## Ge1 Ni2 (space group P6_3/mmc), Ta replacing Ge (Ta_Ge), Ta doping level: 25%
MS-PBEl results
density of electronic states g(E) within roughly 0.4 eV on either side of the Fermi level: 0.639 states/eV per atom

## AlB2-type HfB2, Te replacing B (Te_B), on 1 of 16 sublattice sites
r2SCAN meta-GGA results
density of electronic states g(E) within roughly 0.4 eV on either side of the Fermi level: 0.256 states/eV per atom

## L21 MnCo2Ge
optB86b-vdW results
density of electronic states g(E) within roughly 0.4 eV on either side of the Fermi level: 0.409 states/eV per atom
largest single-site spin moment (m_max): 2.983 μ_B
expt.: ordered moment = 3.25 μB (for Mn, XMCD)

## Pt1 Si3 Y2 (space group P6/mmm), Cu replacing Pt (Cu_Pt), on 1 of 4 sublattice sites
DFT-LDA results
density of electronic states g(E) within roughly 0.4 eV on either side of the Fermi level: 0.343 states/eV per atom

## Ca1 Mg4 Nb1 O6 (space group C2/m)
DFT (PBEsol) results
density of electronic states g(E) within roughly 0.4 eV on either side of the Fermi level: 0.447 states/eV per atom
E_mix (ref. Mg5NbO6 and Ca5NbO6, both C2/m): 3.853 meV atom⁻¹

## Al1 Hf1 Sb2 Zr5 (space group Amm2)
HSE12 results
density of electronic states g(E) within roughly 0.4 eV on either side of the Fermi level: 0.267 states/eV per atom

## Ge1 Si3 Sr2 Zn4 (space group P-4m2)
BEEF-vdW results
density of electronic states g(E) within roughly 0.4 eV on either side of the Fermi level: 0.221 states/eV per atom

## Nb1 O6 Ta1 V2 (space group R3), Mo replacing vanadium (Mo_V) (site 1 of 2), on 1 of 8 sublattice sites
HSE06 hybrid DFT results
density of electronic states g(E) within roughly 0.4 eV on either side of the Fermi level: 0.035 states/eV per atom
spin polarization near the Fermi level: -58.39 %
total magnetic moment per cell: 15 μ_B
largest single-site spin moment (m_max): 2.266 μ_B

## Heusler FeCo2Ge (space group Fm-3m), Pb replacing Ge (Pb_Ge), Pb doping level: 25%
LAK results
density of electronic states g(E) within roughly 0.4 eV on either side of the Fermi level: 0.195 states/eV per atom
spin polarization near the Fermi level: 51.22 %
total magnetic moment per cell: 24 μ_B
largest single-site spin moment (m_max): 3.175 μ_B

## Al6 La2 Pt1 Si4 (space group R-3m)
r2SCAN+SOC results
density of electronic states g(E) within roughly 0.4 eV on either side of the Fermi level: 0.264 states/eV per atom

## Au3 Bi1 Sr4 (space group I4/mmm), Ag replacing Au (Ag_Au) (site 1 of 2), on 1 of 15 sublattice sites
DFT (PBEsol) results
density of electronic states g(E) within roughly 0.4 eV on either side of the Fermi level: 0.490 states/eV per atom

## V4GaGe (space group P4/mmm), As substituting for Ge, 1 in 4
r2SCAN meta-GGA results
density of electronic states g(E) within roughly 0.4 eV on either side of the Fermi level: 0.693 states/eV per atom

## Sb3 Se2 (space group R-3m), neutral interstitial Sb (Sb_i), 35 atoms/cell
optB88-vdW results
density of electronic states g(E) within roughly 0.4 eV on either side of the Fermi level: 0.367 states/eV per atom

## Mg9 Sr1 Y2 (space group C2/m)
optPBE-vdW results
density of electronic states g(E) within roughly 0.4 eV on either side of the Fermi level: 0.834 states/eV per atom

## Ge13 Sn1 (space group P1), neutral interstitial Sn (Sn_i), 28 atoms/cell
r2SCAN+rVV10 results
remark: doubtful: a label or description may not fit the structure that was computed
density of electronic states g(E) within roughly 0.4 eV on either side of the Fermi level: 0.140 states/eV per atom

## Au2 Sc1 Y2 (space group P4/mbm), neutral missing Sc atom (v_Sc), 30 atoms/cell
DFT (PBEsol) results
density of electronic states g(E) within roughly 0.4 eV on either side of the Fermi level: 1.101 states/eV per atom

## layered perovskite Sr2RuO4 (space group I4/mmm), Bi substituting for Ru, 1 in 5
vdW-DF3-opt1 results
density of electronic states g(E) within roughly 0.4 eV on either side of the Fermi level: 0.406 states/eV per atom

## D022 VAl3 (space group I4/mmm), Cr replacing vanadium (Cr_V), Cr doping level: 20%
WC results
density of electronic states g(E) within roughly 0.4 eV on either side of the Fermi level: 0.338 states/eV per atom
spin polarization near the Fermi level: 19.78 %
total magnetic moment per cell: 0.684 μ_B
largest single-site spin moment (m_max): 0.910 μ_B

## HfNb2IrO8 (space group Cmmm), neutral O interstitial, 24-atom cell
BLYP results
density of electronic states g(E) within roughly 0.4 eV on either side of the Fermi level: 0.092 states/eV per atom

## Nb1 O8 Sr6 (space group Fm-3m), neutral missing O atom (v_O) (6-fold site), 30 atoms/cell
HSE06 hybrid DFT results
remark: doubtful: the run may have ended in a false, metastable or unconverged electronic or spin state
density of electronic states g(E) within roughly 0.4 eV on either side of the Fermi level: 0.342 states/eV per atom

## Ag5 Pd6 Sn1 (space group P2/m), neutral Ag on the Pd site (Ag_Pd) (next to 6 Ag, 4 Pd and 2 Sn), 24 atoms/cell
GAM results
density of electronic states g(E) within roughly 0.4 eV on either side of the Fermi level: 0.271 states/eV per atom

## Au3 In3 Sr1 (space group Pmmn), neutral missing Au atom (v_Au) (7-fold site), 28 atoms/cell
DFT (PBEsol) results
remark: doubtful
density of electronic states g(E) within roughly 0.4 eV on either side of the Fermi level: 0.407 states/eV per atom

## Ca2Pd3Sb4 (space group I4/mmm), neutral Ca vacancy (12-fold site), 36-atom cell
r2SCAN meta-GGA results
density of electronic states g(E) within roughly 0.4 eV on either side of the Fermi level: 0.422 states/eV per atom

## L10 VRh, W replacing vanadium (W_V), on 1 of 16 sublattice sites
r2SCAN meta-GGA results
density of electronic states g(E) within roughly 0.4 eV on either side of the Fermi level: 1.001 states/eV per atom

## Ca2Pt4ZnSi3 (space group P-4m2), neutral Ca-on-Zn antisite, 40-atom cell
r2SCAN meta-GGA results
density of electronic states g(E) within roughly 0.4 eV on either side of the Fermi level: 0.475 states/eV per atom

## Ge1 Mn2 Ni3 (space group R-3m)
r2SCAN+rVV10 results
density of electronic states g(E) within roughly 0.4 eV on either side of the Fermi level: 0.517 states/eV per atom
spin polarization near the Fermi level: -17.84 %
largest single-site spin moment (m_max): 4.024 μ_B

## Ga2 In1 S4 (space group Pm)
BEEF-vdW results
density of electronic states g(E) within roughly 0.4 eV on either side of the Fermi level: 0.192 states/eV per atom
E_mix (ref. In3S4 and Ga3S4, both R-3m): 0.971 meV atom⁻¹

## B4 Hf1 Y1 (space group P-3m1), Zr replacing Hf (Zr_Hf), on 1 of 9 sublattice sites
HSE03 results
density of electronic states g(E) within roughly 0.4 eV on either side of the Fermi level: 0.199 states/eV per atom

## LaZnAl (space group Pnma), neutral O interstitial, 24-atom cell
DFT (PBEsol) results
density of electronic states g(E) within roughly 0.4 eV on either side of the Fermi level: 0.537 states/eV per atom

## Al23 Co14 Ge1 (space group P1)
DFT (PBEsol) results
density of electronic states g(E) within roughly 0.4 eV on either side of the Fermi level: 0.564 states/eV per atom

## Al2 N2 Nb1 Ti3 (space group P3m1), Sn replacing Ti (Sn_Ti) (site 1 of 3), on 1 of 12 sublattice sites
N12 results
density of electronic states g(E) within roughly 0.4 eV on either side of the Fermi level: 0.461 states/eV per atom

## In6 Pt1 (space group P4/mmm), Co replacing Pt (Co_Pt), on 1 of 4 sublattice sites
DFT-LDA results
density of electronic states g(E) within roughly 0.4 eV on either side of the Fermi level: 0.492 states/eV per atom